Computed values

Within LAK, tetragonal Sr2TiNbO6 (space group P4/mmm, #123) (+2.4% biaxial strain in the (100) plane) is found to have a calculated band gap of 0.0 eV. Within GGA-PBEsol, monoclinic AgGaSeTe (space group Cc, #9) is found to have a calculated band gap of 0.2 eV. Within HSEsol, tetragonal Al5As4Sb (space group I-4m2, #119) is found to have a calculated band gap of 1.8 eV. AlCoPtNi (space group Pmmm) was studied in WC, where its calculated band gap equals 0.0 eV. ZrVSiGe (space group Pmm2) (at 10 GPa) was studied in GGA-PBE, where its calculated band gap equals 0.0 eV. Within HSE06@PBE, tetragonal SrZnSn2O6 (space group P4/mmm, #123) is found to have a calculated band gap of 1.7 eV. Within DFT-LDA, orthorhombic CdHg2Te3 (space group Imm2, #44) (-1.2% biaxial strain in the (001) plane) is found to have a calculated band gap of 0.0 eV. Experiment gives SiC (P63mc) a band gap of 3.0 eV (6H, indirect). 6H-SiC (space group P63mc) (started as P63mc (form 2)) was studied in HSE, where its calculated band gap equals 3.0 eV. In the lab, unstrained AlP (zinc blende, F-43m) shows a band gap of 2.43 eV (298 K). 2H-aluminum phosphide (on the lattice of GaP) was studied in HSE06@PBE, where its calculated band gap equals 2.7 eV. Within B3LYP, tetragonal MgHgCl4 (space group P-4m2, #115) (at 2 GPa) is found to have a calculated band gap of 3.6 eV. monoclinic CdHgS2 (space group Cm, #8) was studied in HSE06@PBE, where its calculated band gap equals 1.2 eV. orthorhombic InB2AlP4 (space group Amm2, #38) (+2% uniaxial strain along [001]) was studied in HSE06@PBE, where its calculated band gap equals 0.9 eV. Within GGA-PBEsol, a sheet of GeSnSe4 (on the lattice of ZrSnSe4) is found to have a calculated band gap of 0.2 eV. When BN (hexagonal, P63/mmc) is measured, the band gap is 5.96 eV (quasi-direct). Within GGA-PBE, wurtzite boron nitride is found to have a calculated band gap of 5.2 eV. In experiments on Si0.5Ge0.5 (alloy, amorphous), the optical gap is 1.45 eV (film, hydrogenated a-Si,Ge:H, about 50 at.% Ge, glow discharge, Tauc plot). Within r²SCAN, SiGe (space group Imm2) is found to have a calculated band gap of 0.5 eV. In experiments on unstrained SiO2 (α-quartz, P3121), the band gap is 8.9 eV. orthorhombic silica (SiO2) (space group Pna21, #33) (+3% uniaxial strain along [001]) was studied in PW91, where its calculated band gap equals 5.9 eV. CeOS (space group F-43m) was studied in r²SCAN, where its calculated band gap equals 1.4 eV. tetragonal Hf5CN4 (space group I4/m, #87) was studied in SCAN, where its calculated band gap equals 0.0 eV. trigonal Zn5HgS3Te3 (space group P3m1, #156) (on the lattice of Cd5HgS3Te3) was studied in B3LYP, where its calculated band gap equals 0.8 eV. monoclinic InCu7O4 (space group C2/m, #12) (+1% uniaxial strain along [001], other dimensions held) was studied in r²SCAN, where its calculated band gap equals 0.7 eV. In experiments on MgGeP2 (sphalerite, F-43m), the band gap is 2.0 eV. Within HSE06@PBE, orthorhombic magnesium germanium phosphide (MgGeP2) (space group Pna21, #33) is found to have a calculated band gap of 2.1 eV. In the lab, Cd0.5Zn0.5S0.5Se0.5 (wurtzite, P63mc) shows a band gap of 2.43 eV (film, 300 K, optical transmission). Within HSE06@PBE, CdZnSSe (space group P3m1) is found to have a calculated band gap of 1.8 eV. tetragonal In3GaTe4 (space group I422, #97) (+2% biaxial strain in the (001) plane) was studied in r²SCAN, where its calculated band gap equals 0.5 eV. An ultrathin sheet of SnGeSSe3 was studied in HSE, where its calculated band gap equals 0.9 eV. cubic AgBaF3 (space group Pm-3m, #221) was studied in HSE06@PBE, where its calculated band gap equals 2.0 eV. Within r²SCAN, trigonal InGaAlN3 (space group P3m1, #156) (-2.25% biaxial strain in the (0001) plane, other dimensions held) is found to have a calculated band gap of 1.1 eV. trigonal PbSiAs2 (space group P3m1, #156) was studied in RPBE, where its calculated band gap equals 0.0 eV. Cd2I3Cl (space group R-3m) (-0.8% biaxial strain in the (0001) plane) was studied in HSE06@PBE, where its calculated band gap equals 2.7 eV. Cu3Au-type Pt3Mn (spins alternating (001) planes) was studied in GGA-PBE, where its calculated band gap equals 0.0 eV. Within GGA-PBEsol, rhombohedral ScInO3 (space group R-3, #148) is found to have a calculated band gap of 3.2 eV. rhombohedral Ti4FeIr2Co (space group R-3m, #166) was studied in GGA-PBEsol, where its calculated band gap equals 0.0 eV. Within GGA-PBE, Zn2Sc2O5 (space group P63/mmc) (-0.75% biaxial strain in the (11-20) plane) is found to have a calculated band gap of 2.5 eV.